{"compound": "zinc blende BP", "method": "r2SCAN+D3", "orientation-averaged shear modulus G [GPa]": 177, "polycrystalline Young's modulus E [GPa]": 396, "ν_iso": 0.118, "elastic modulus C11 [GPa]": 367, "elastic modulus C12 [GPa]": 75.9, "elastic modulus C13 [GPa]": 75.9, "measured": "shear modulus = 136 GPa, Young's modulus = 324 GPa, Poisson's ratio = 0.19, C11 = 315 GPa (293 K), C12 = 100 GPa (293 K)"}
{"compound": "L12 NbRh₃", "method": "rVV10", "lattice parameter along the a axis [Å]": 3.926, "measured": "a = 3.865 Å (L1_2)"}
{"compound": "B1 LiH", "system": "using the r²SCAN-relaxed structure", "method": "DFT-HSE06", "theoretical Eg (direct) [eV]": 3.97}
{"compound": "AlB2-type CrB₂", "method": "revPBE", "volume per atom [A^3/atom]": 7.8, "measured": "volume = 7.82 Å³/atom (diffraction)"}
{"compound": "CsErZnSe3", "space_group": "Cmcm", "method": "r2SCAN+D4", "volume per atom [A^3/atom]": 29.5, "measured": "volume = 29.45 Å³/atom (153 K, diffraction)"}
{"compound": "RhSn2", "space_group": "I4/mcm", "method": "rev-vdW-DF2", "volume per atom [A^3/atom]": 19.9, "measured": "volume = 19.37 Å³/atom (diffraction)"}
{"compound": "rutile-type FeF₂", "method": "HSE06+D3", "remark": "D3 may have made this false; in its own antiferromagnetic order", "net spin moment [μB per atom]": 0.00, "measured": "FeF2 (amorphous): saturation moment per atom = 1.3 μB (film, approximate; saturated at high field, below 21 K, magnetization)"}
{"compound": "beta-FeSi₂", "method": "HSE06+D3", "volume per atom [A^3/atom]": 11.6, "measured": "volume = 12.54 Å³/atom (diffraction)"}
{"compound": "RbSn₂Br₅", "space_group": "I4/mcm, #140", "method": "AM05", "lattice parameter along the a axis [Å]": 8.355, "unit-cell edge length c [Å]": 15.476, "measured": "a = 8.433, c = 14.735 Å (tetragonal, (NH4)Pb2Br5 type, 295 K, neutron powder diffraction)"}
{"compound": "tetragonal BiOI", "space_group": "P4/nmm", "method": "r2SCAN+D3", "theoretical Eg (direct) [eV]": 2.22, "measured": "smallest direct gap = 1.94 eV (298 K, optical absorption)"}
{"compound": "B2 LuPd", "method": "DFT-HSE06", "formation energy [eV per atom]": -1.01}
{"compound": "FeCr2O4", "space_group": "Fd-3m", "method": "PBE+D3", "remark": "D3 may have made this false", "net spin moment [μB per atom]": 0.14, "measured": "saturation moment per atom = 0.12 μB (spinel)"}
{"compound": "α-Li₃N", "method": "revPBE+D3", "lattice parameter along the a axis [Å]": 3.517, "unit-cell edge length c [Å]": 3.729, "measured": "a = 3.648, c = 3.875 Å (α)"}
{"compound": "RbBiGeS₄", "space_group": "P2₁/c, #14", "method": "LAK", "lattice parameter along the a axis [Å]": 6.811, "length of lattice vector b [Å]": 7.057, "unit-cell edge length c [Å]": 17.939, "crystallographic angle β [degrees]": 108.13}
{"compound": "Cs₂CdGe₃Se₈", "space_group": "P2₁2₁2₁, #19", "method": "BLYP", "remark": "it relaxed far from the starting structure", "volume per atom [A^3/atom]": 40.0, "measured": "volume = 31.10 Å³/atom (293 K, diffraction)"}
{"compound": "CeIn₃", "space_group": "Pm3̄m, #221", "method": "PBE0", "formation energy [eV per atom]": -0.62, "measured": "formation enthalpy = -47.88 kcal/mol (AuCu3 type, 298 K, DTA)"}
{"compound": "CsLu7S11", "space_group": "Cmce", "method": "revPBE+D3", "formation energy [eV per atom]": -2.09}
{"compound": "mixed-valence perovskite CsAuCl₃", "method": "B3LYP", "lattice parameter along the a axis [Å]": 7.851, "unit-cell edge length c [Å]": 11.489, "measured": "a = 7.49, c = 10.87 Å (tetragonal perovskite superlattice)"}
{"compound": "BaFeSi₄O₁₀", "space_group": "P4/ncc, #130", "method": "r2SCAN+U", "net spin moment [μB per atom]": 0.25}
{"compound": "rock salt YbS", "space_group": "Fm3̄m, #225", "method": "HSE06+D3", "formation energy [eV per atom]": -2.46, "measured": "formation enthalpy = -97.9 kcal/mol (298 K)"}
{"compound": "β-SrCN₂", "space_group": "R3̄m, #166", "method": "HSE06+D3", "lattice parameter along the a axis [Å]": 3.931, "unit-cell edge length c [Å]": 15.021, "measured": "a = 3.973, c = 15.028 Å (293 K, diffraction)"}
{"compound": "tetragonal KN3", "space_group": "I4/mcm", "method": "DFT-r2SCAN", "formation energy [eV per atom]": -0.19, "measured": "formation enthalpy = -1.4 kJ/mol (298 K)"}
{"compound": "Al2W3O12", "space_group": "Pbcn", "method": "PBE+D3", "remark": "D3 may have made this false; without LO-TO splitting", "highest-frequency Γ mode without LO–TO splitting [1/cm]": 1030}
{"compound": "YbTe", "space_group": "Fm3̄m, #225", "method": "rev-vdW-DF2", "remark": "without LO-TO splitting", "highest-frequency Γ mode without LO–TO splitting [1/cm]": 120, "measured": "zone-centre TO phonon = 98 cm⁻¹ (IR)"}
{"compound": "D022 TaAl₃", "method": "optB88-vdW", "formation energy [eV per atom]": -0.32, "measured": "formation enthalpy = -95.3 kJ/mol (298 K, Knudsen effusion mass spectrometry)"}
{"compound": "A15 Ti₃Au", "method": "DFT-r2SCAN", "spin magnetic moment of Ti [μ_B]": 0.28}
{"compound": "Ni3TeO6", "space_group": "R3", "method": "HSE06, corrected for spin-orbit coupling", "formation energy [eV per atom]": -1.31, "measured": "formation enthalpy = -1265 kJ/mol (powder, 298 K, transpiration vapour pressure)"}
{"compound": "Zn₃P₂S₈", "space_group": "P4̄n2, #118", "system": "using the r²SCAN-relaxed structure", "method": "G0W0@r2SCAN", "theoretical Eg (direct) [eV]": 4.13, "measured": "band gap = 3.12 eV (optical)"}
{"compound": "Ta4AlC3", "space_group": "P63/mmc", "method": "DFT-HSE06", "elastic modulus C33 [GPa]": 458, "elastic modulus C44 [GPa]": 148, "elastic modulus C66 [GPa]": 178}
{"compound": "CsBiGeS₄", "space_group": "P2₁/c, #14", "method": "revPBE", "formation energy [eV per atom]": -0.63}
{"compound": "α-BaZn₂As₂", "space_group": "Pnma, #62", "method": "r2SCANh", "theoretical Eg (direct) [eV]": 0.95}
{"compound": "Nb₂AlC MAX phase", "space_group": "P6₃/mmc, #194", "method": "DFT (LDA)", "remark": "the same as without the splitting, since it is a metal in LDA", "frequency of the highest optical mode at Γ with LO–TO splitting [1/cm]": 663}